{"formula": "BaSrTiSnO₆", "sg": "Pmmm", "case": "at 7.5 GPa", "xc": "PBE", "a-axis length [Å]": 4.013, "cell length b [Å]": 5.645, "cell parameter along the c axis [Å]": 5.667, "mass per unit volume [g/cm^3]": 6.305, "mean distance to the closest neighbouring atom [Å]": 2.139, "shortest center-to-vertex distance in the O coordination polyhedron [Å]": 1.948}
{"formula": "magnesium zinc oxide (MgZnO₂)", "sg": "P4mm", "case": "uniaxial [001] strain of -1.5%", "xc": "PBEsol", "a-axis length [Å]": 3.018, "cell parameter along the c axis [Å]": 12.52, "mass per unit volume [g/cm^3]": 5.313, "mean distance to the closest neighbouring atom [Å]": 2.080, "shortest center-to-vertex distance in the Mg coordination polyhedron [Å]": 2.064, "longest center-to-vertex distance in the Mg coordination polyhedron [Å]": 2.135}
{"formula": "Fe-Co-Ni compound Fe₂Co₃Ni₃", "sg": "P4mm", "case": "uniaxial [110] strain of -1.5%", "xc": "PBEsol", "a-axis length [Å]": 3.457, "cell parameter along the c axis [Å]": 7.022, "mass per unit volume [g/cm^3]": 9.193, "mean distance to the closest neighbouring atom [Å]": 2.428, "shortest center-to-vertex distance in the Fe coordination polyhedron [Å]": 2.428, "longest center-to-vertex distance in the Fe coordination polyhedron [Å]": 2.483}
{"formula": "magnesium zinc antimonide (MgZn₅Sb₄)", "sg": "P4̄2m", "case": "at 1.5 GPa", "xc": "PBE", "a-axis length [Å]": 6.291, "cell parameter along the c axis [Å]": 6.470, "mass per unit volume [g/cm^3]": 5.435, "mean distance to the closest neighbouring atom [Å]": 2.728, "shortest center-to-vertex distance in the Zn coordination polyhedron [Å]": 2.693, "longest center-to-vertex distance in the Zn coordination polyhedron [Å]": 2.764}
{"formula": "W₂Mo₂Te₅SSe₂", "sg": "Cm", "case": "under biaxial strain of +2.4% in the (100) plane", "xc": "r2SCAN+rVV10", "a-axis length [Å]": 27.97, "cell length b [Å]": 3.514, "cell parameter along the c axis [Å]": 6.079, "mass per unit volume [g/cm^3]": 7.899, "mean distance to the closest neighbouring atom [Å]": 2.598, "shortest center-to-vertex distance in the Te coordination polyhedron [Å]": 2.720}
{"formula": "TiO₂-II", "xc": "PBEsol", "a-axis length [Å]": 4.538, "cell length b [Å]": 5.495, "cell parameter along the c axis [Å]": 4.879, "mass per unit volume [g/cm^3]": 4.361, "mean distance to the closest neighbouring atom [Å]": 1.867, "shortest center-to-vertex distance in the Ti coordination polyhedron [Å]": 1.867, "experimental value": "a = 4.531, b = 5.501, c = 4.906 Å (powder, on the paper's own axes), density = 4350 kg/m³, or 4.35 g/cm³ (α-PbO2 type, theoretical density from unit cell)"}
{"formula": "barium hafnium oxide (Ba₃Hf₂O₇)", "sg": "I4/mmm", "case": "at 1.5 GPa", "xc": "r2SCAN", "a-axis length [Å]": 4.146, "cell parameter along the c axis [Å]": 21.69, "mass per unit volume [g/cm^3]": 7.844, "mean distance to the closest neighbouring atom [Å]": 2.240, "mean radius of the first coordination shell around the barium site [Å]": 2.892}
{"formula": "Ni-Cu compound Ni₂Cu₅", "sg": "R3̄m", "xc": "LDA", "a-axis length [Å]": 2.464, "cell parameter along the c axis [Å]": 42.47, "mass per unit volume [g/cm^3]": 9.709, "mean distance to the closest neighbouring atom [Å]": 2.455, "shortest center-to-vertex distance in the Cu coordination polyhedron [Å]": 2.453, "longest center-to-vertex distance in the Cu coordination polyhedron [Å]": 2.499}